Simulation summary

Compound  Space group  Case  observed  Functional  Remark  Result
Zn2PS4  I-42m  on the lattice of Cu2PS4  -  HSE06  -  DOS within ~0.2 eV of E$_F$ 0.411 states/eV per atom
Co1 Ir3 Sb4 Te4  R3  biaxially strained by +1.2% in the (0001) plane  -  PBEsol  without LO-TO splitting  highest optical phonon frequency at Γ 230 cm-1
Ag1 In1 Se4 Zn2  I$\bar{4}$2m  -  -  HSE06  -  calculated smallest direct gap 1.482 eV
O8 Si1 Ti1 Zr2  C222  -  -  HSE06  doubtful: it includes the strain energy of another functional's geometry  formation energy -3.2 eV per atom
Al1 Ir1  P4/mmm  -  -  r²SCAN  -  reflectivity R(λ = 589 nm) 45.68 %; real part of the complex refractive index at 589 nm 2.840; 589 nm extinction coefficient 2.484
ordered Cs$_{0.5}$Rb$_{0.5}$I  P$\bar{6}$m2  -  -  vdW-DF-cx  -  calculated VBM–CBM gap 3.7 eV
Ag4 Br5 Na1  I4/mmm  biaxially strained by +1.6% in the (001) plane  -  HSE06  -  volume 26 A^3/atom
Ag1 Ga1 P2 S1 Se5  P1  -  -  HSE06+D3(BJ)  -  electron band mass 0.24 m_0
N3 P3 Rb2  Fmmm  -  -  PBEsol  doubtful: the gap is so narrow that the bands may be inverted  electron band mass 0.15 m_0
K1 Na2 O3 P1 S1  Cm  biaxially strained by -1.5% in the (001) plane  -  HSE06+BSE  -  E$_b$^exc of the direct-exciton ground state 1.141 eV; lowest dipole-allowed exciton energy 4.948 eV; refractive index at 589 nm including excitonic effects 1.811
As2Se3  P-3m1  at 4 GPa  -  r²SCAN+D3(BJ)  without LO-TO splitting  highest optical phonon frequency at Γ 273 cm-1
Ir5 Mo1  Cmmm  external pressure of 12 GPa  -  GAM  -  DOS within ~0.2 eV of E$_F$ 0.750 states/eV per atom
lead hafnium oxide (PbHfO$_3$)  R$\bar{3}$  -  -  optB88-vdW  -  formation energy -2.8 eV per atom
Pt1 Rh1  I4$_1$/amd  -  -  HISS  -  min. optical phonon freq. at Γ (imag. as negative) -138.5 cm-1
ordered TaAs$_{0.5}$P$_{0.5}$  Pmc2$_1$  -  -  PET-OMAD-S (machine-learned potential)  -  min. optical phonon freq. at Γ (imag. as negative) 102.0 cm-1
Cu7 Si1  Fm$\bar{3}$m  -  -  vdW-DF3-opt1  -  formation energy 0.0 eV per atom
dilithium oxide (Li$_2$O)  P4$_2$/mnm  (110) in-plane biaxial strain of -3.6%, no out-of-plane cell relaxation  -  LDA  -  calculated smallest direct gap 3.277 eV
Hf2ZrS4Se2  P3m1  -  -  optPBE-vdW  -  reciprocal of the direction-averaged inverse hole effective mass 0.323 m_0
Hf1 Na2 O6 Se1  R$\bar{3}$  constrained to the Na$_2$HfTeO$_6$ lattice  -  HSE06  -  mean nearest-neighbour distance 1.997 Å; ⟨d$_{NN}$⟩ (Se site, 6-fold coordination) 1.811 Å
Al3BSbAs3  Amm2  -  -  HSE06  -  calculated VBM–CBM gap 1.5 eV
Ag1 In1 Mg2 Se4  I$\bar{4}$2m  -  -  PBEsol  doubtful  mean clamped-ion dielectric constant 6.709; mean long-wavelength refractive index 2.590
carborundum (SiC)  C2/m  under uniaxial strain of -3.6% in the [100] direction, other dimensions fixed  -  GFN1-xTB (tight binding)  -  min. optical phonon freq. at Γ (imag. as negative) 204.2 cm-1
Ba2 O6 Pt1 Zr1  Fm$\bar{3}$m  -  -  LDA  -  volume 13 A^3/atom
ScGaAlN3  Imm2  -  -  PBEsol  -  ε(0) 51
red zinc diphosphide  -  biaxially strained by +3% in the (001) plane  unstrained ZnP2 (P41212): smallest direct gap = 2.46 eV (optical spectra)  PBEsol  -  calculated smallest direct gap 1.155 eV
Al1 Mn3 V2  Cmmm  uniaxial [100] strain of +1.6%  -  r²SCAN  doubtful  calculated VBM–CBM gap 0.0 eV
TiZn2Sb  P4/mmm  -  -  MS-B86bl  -  volume 17 A^3/atom
Ba1 Ga1 Ir1 Sr1  R3m  -  -  PBEsol  -  c$_{13}$ 9.05 GPa; c$_{33}$ 22.22 GPa; c$_{44}$ 3.05 GPa; direction-averaged Drude plasma frequency 2.025 eV; intraband plasma energy for polarisation parallel to the basal plane 2.059 eV; ρ × λ (directional average) 36.52 10⁻¹⁶ Ω m²
zinc blende cadmium(II) selenide  -  -  CdSe (P63mc): volume = 28.05 Å³/atom (diffraction)  PBEsol  -  volume 28 A^3/atom
Al2 Ru1 W1  P4/mmm  -  -  PBEsol  -  volume 14 A^3/atom
ordered Ga$_{0.5}$Al$_{0.5}$N  P$\bar{4}$m2  biaxially strained by +1.6% in the (001) plane  -  PBEsol  -  strain energy 4.297 meV/atom; average of the two in-plane principal stresses (tension taken as positive) 3.913 GPa
magnesium germanium nitride (MgGeN$_2$)  R$\bar{3}$m  -  -  PBEsol  -  reciprocal of the direction-averaged inverse hole effective mass 0.694 m_0; arithmetic mean of the Voigt and Reuss shear moduli 152.4 GPa; Hill Young's modulus E$_H$ 363.8 GPa; c$_{11}$ 454.2 GPa; c$_{12}$ 114.2 GPa